DFT results

18R-ZnS [R3m]; PBEsol; V/N 19.2 Å³/atom; vs observed: ZnS (10-layer polytype, P63mc): volume 19.76 Å³/atom (diffraction)
GaB3AsBi3 [Cm]; PBEsol; V/N 20.7 Å³/atom
chalcopyrite copper aluminum sulfide, +1.5% biaxial strain in the (110) plane; r²SCAN; V/N 18.7 Å³/atom; vs observed: unstrained CuAlS2 (I-42d): volume 18.38 Å³/atom (diffraction)
In4AlAs4Sb [R3m]; PET-OMat-S (machine-learned potential); V/N 29.7 Å³/atom
Pb₂NiZnY [I-4m2]; r²SCAN; V/N 22.2 Å³/atom
Ta₃CN₂ [Amm2]; r²SCAN; V/N 11.6 Å³/atom
platinum ditelluride [P-3m1]; SevenNet-0 (machine-learned potential); V/N 26.4 Å³/atom; vs observed: volume 24.43 Å³/atom (diffraction)
SnZrGe2O7 [C2]; MACE-MPA-0 (machine-learned potential); V/N 14.2 Å³/atom
CaGa2B2O7 [R32], at 2 GPa; HSE06; V/N 13.6 Å³/atom
Ga₄P₃N [Pm-3m]; PBEsol; V/N 14.9 Å³/atom
Ba₄Si₂SeS₇ [P1]; PET-OMat-S (machine-learned potential); V/N 28.6 Å³/atom
CrVO4-type indium vanadate, +0.75% biaxial strain in the (100) plane; PBEsol; V/N 13.7 Å³/atom; vs observed: unstrained InVO4 (Cmcm): volume 13.53 Å³/atom (diffraction)
TlHF₂ [R-3m]; PBEsol; V/N 19.3 Å³/atom
ZnHg₂Cd₂S₅ [R3m]; PET-MAD-S 1.6 (machine-learned potential); V/N 24.4 Å³/atom
BaSrTe2 [R-3m]; SG4; V/N 38.8 Å³/atom
ScAgS₂ [P-4m2]; r²SCAN; V/N 24.1 Å³/atom
CuAuLa₂ [Fm-3m]; HSE06; V/N 26.2 Å³/atom
PtB [C2/m]; HISS; V/N 11.3 Å³/atom; vs observed: PtB (P63/mmc): volume 9.91 Å³/atom (diffraction)
tungsten [Pm-3n]; r²SCAN; V/N 16.2 Å³/atom; vs observed: volume 16.42 Å³/atom (diffraction)
Li2BaTe2 [P-3m1]; r²SCAN; V/N 31.5 Å³/atom
ZnSnS₂ [R3m]; LDA; V/N 22.7 Å³/atom
TaW5 [Cmmm]; PBEsol; V/N 15.9 Å³/atom
PdCuZn [I4mm]; AM05; V/N 13.0 Å³/atom
magnesium telluride [Fm-3m], +1.5% biaxial strain in the (111) plane; PBEsol; V/N 26.3 Å³/atom; vs observed: unstrained MgTe (P63mc): volume 33.00 Å³/atom (diffraction)
SnOsNbLi [F-43m]; r²SCAN; V/N 15.9 Å³/atom
BeAt₂ [C2/c]; HSE06+D3; V/N 39.4 Å³/atom
AlZn₂Ag [I-4m2]; rVV10; V/N 16.4 Å³/atom
Ca₈N₂Bi₂TeSe [Amm2]; BEEF-vdW; V/N 26.8 Å³/atom
HgHf₂I₂Br₂ [C2/m]; LDA; V/N 28.2 Å³/atom
AgInSn2 [P4/mmm]; HSE06; V/N 24.7 Å³/atom
PbZnCa [P6₃mc], at 0.5 GPa; PBEsol; V/N 23.8 Å³/atom
Zn2SSe [P-4m2]; SCAN; V/N 20.9 Å³/atom